Q: What does DFT-PBE give for Pd₂GeBi (Cm) ([100] axis strained by +1%, remaining dimensions unchanged)?
A: The density of electronic states g(E) within roughly 0.2 eV on either side of the Fermi level is 0.360 states/eV per atom, the strain-induced change in total energy is 0.460 meV atom⁻¹ and the σ_uniaxial (tensile > 0) is 1.172 GPa.

Q: What does WC give for ZrTi3Si3Ge (Pm)?
A: The density of electronic states g(E) within roughly 0.2 eV on either side of the Fermi level is 0.312 states/eV per atom.

Q: What does DFT-r2SCAN give for HfZr₂NbN₄ (R3m) (-0.75% axial strain in the [0001] direction)?
A: The density of electronic states g(E) within roughly 0.2 eV on either side of the Fermi level is 0.344 states/eV per atom, the strain-induced change in total energy is 0.674 meV atom⁻¹ and the σ_uniaxial (tensile > 0) is -2.350 GPa.

Task: estimate the DFT-r2SCAN result for fluorite-type CoSi₂ (Fm3̄m) (pressure: 4.5 GPa).
Answer: density of electronic states g(E) within roughly 0.2 eV on either side of the Fermi level 0.313 states/eV per atom, average Fermi velocity 8.042 10⁵ m/s and m.p. 1978 K
Experiment gives CoSi2 (CaF2 type, Fm-3m) at ambient pressure a melting point of 1326 °C.

Task: estimate the r2SCAN+rVV10 result for simple cubic As (remark: doubtful).
Answer: density of electronic states g(E) within roughly 0.2 eV on either side of the Fermi level 0.397 states/eV per atom

Q: What does PBE+D4 give for SiC (P6̄m2)?
A: The density of electronic states g(E) within roughly 0.2 eV on either side of the Fermi level is 0.278 states/eV per atom, the average Fermi velocity is 10.92 10⁵ m/s and the total energy with respect to the Cm structure is 438.9 meV atom⁻¹.

Task: estimate the DFT-PBEsol result for TaWC₂ (P6̄m2).
Answer: density of electronic states g(E) within roughly 0.2 eV on either side of the Fermi level 0.380 states/eV per atom and average Fermi velocity 6.571 10⁵ m/s

Q: What does DFT-PBE give for NbC (P-6m2)?
A: The density of electronic states g(E) within roughly 0.2 eV on either side of the Fermi level is 0.835 states/eV per atom, the average Fermi velocity is 3.576 10⁵ m/s, the shear modulus (VRH average) is 97.18 GPa, the Young's modulus (Voigt–Reuss–Hill average) is 260.2 GPa, the C11 is 453.0 GPa and the C12 is 164.8 GPa.
When NbC (Fm-3m) is measured, the shear modulus is 198 GPa (room-temperature experiment of Brown et al. 1966) and the Young's modulus is 580 GPa.

Q: What does DFT-PBE give for CuSbSe2 (P3m1)?
A: The density of electronic states g(E) within roughly 0.2 eV on either side of the Fermi level is 0.492 states/eV per atom and the average Fermi velocity is 4.038 10⁵ m/s.

Q: What does DFT-r2SCAN give for LiCu2 (P6/mmm)?
A: The density of electronic states g(E) within roughly 0.2 eV on either side of the Fermi level is 0.281 states/eV per atom.

Q: What does DFT-PBEsol give for HfNbN2 (P4/mmm)?
A: The density of electronic states g(E) within roughly 0.2 eV on either side of the Fermi level is 0.423 states/eV per atom and the average Fermi velocity is 8.668 10⁵ m/s.

Q: What does DFT-PBE give for HfVRe (Imma) ([001], [100] shear strain component = +4.5%)?
A: The density of electronic states g(E) within roughly 0.2 eV on either side of the Fermi level is 0.506 states/eV per atom.

Task: estimate the DFT-PBE result for δ′-Ti₂N.
Answer: density of electronic states g(E) within roughly 0.2 eV on either side of the Fermi level 0.406 states/eV per atom

Task: estimate the DFT-r2SCAN result for SrZn₂Sb₂ (P3̄m1) (-1.5% axial strain in the [112̄0] direction).
Answer: density of electronic states g(E) within roughly 0.2 eV on either side of the Fermi level 0.015 states/eV per atom, strain-induced change in total energy 1.447 meV atom⁻¹ and σ_uniaxial (tensile > 0) -1.304 GPa

Q: What does DFT-PBE give for SrZn₂Ge₂ (I4/mmm) (pressure: 0.5 GPa)?
A: The density of electronic states g(E) within roughly 0.2 eV on either side of the Fermi level is 0.241 states/eV per atom.

Task: estimate the DFT-PBEsol result for CaGa₂Al₂ (Imm2) (in the SrGa₂Al₂ lattice).
Answer: density of electronic states g(E) within roughly 0.2 eV on either side of the Fermi level 0.252 states/eV per atom

Task: estimate the DFT-r2SCAN result for InGaNSb (R3m) (-2.4% uniaxial strain along [0001], other dimensions held).
Answer: density of electronic states g(E) within roughly 0.2 eV on either side of the Fermi level 0.163 states/eV per atom

Q: What does DFT-PBE give for AlAg (C2/m) (+1% biaxial strain parallel to (100))?
A: The density of electronic states g(E) within roughly 0.2 eV on either side of the Fermi level is 0.370 states/eV per atom, the average Fermi velocity is 9.398 10⁵ m/s, the strain-induced change in total energy is 0.633 meV atom⁻¹ and the mean in-plane stress σ∥ (positive = tensile) is 0.656 GPa.

Q: What does DFT-PBEsol give for ZrTi2VSi4 (Pmm2) (on the lattice of TaTi2VSi4) (remark: doubtful: the k-mesh, or the interpolation on it, may be too coarse)?
A: The density of electronic states g(E) within roughly 0.2 eV on either side of the Fermi level is 0.611 states/eV per atom.

Q: What does DFT-PBEsol give for a sheet of NbWS4 (-1% uniaxial strain in its plane, at right angles to a shortest lattice vector)?
A: The density of electronic states g(E) within roughly 0.2 eV on either side of the Fermi level is 0.460 states/eV per atom, the strain-induced change in total energy is 1.176 meV atom⁻¹ and the σ2D (uniaxial, tensile positive) is -1.184 N/m.

Q: What does DFT (LDA) give for Cd₃In₂Ge₃C₂ (P6̄m2) (pressure: 3 GPa)?
A: The density of electronic states g(E) within roughly 0.2 eV on either side of the Fermi level is 0.396 states/eV per atom.

Q: What does DFT-PBE give for epsilon-Ag₃Sn?
A: The density of electronic states g(E) within roughly 0.2 eV on either side of the Fermi level is 0.260 states/eV per atom.

Task: estimate the DFT-PBEsol result for Co2NiSi6 (P-3m1) (at 6 GPa).
Answer: density of electronic states g(E) within roughly 0.2 eV on either side of the Fermi level 0.210 states/eV per atom

Q: What does DFT-PBEsol give for CuAuZn₂Ge₂ (R3m) ([0001] axis strained by -3%, remaining dimensions unchanged)?
A: The density of electronic states g(E) within roughly 0.2 eV on either side of the Fermi level is 0.296 states/eV per atom, the strain-induced change in total energy is 7.355 meV atom⁻¹ and the σ_uniaxial (tensile > 0) is -4.519 GPa.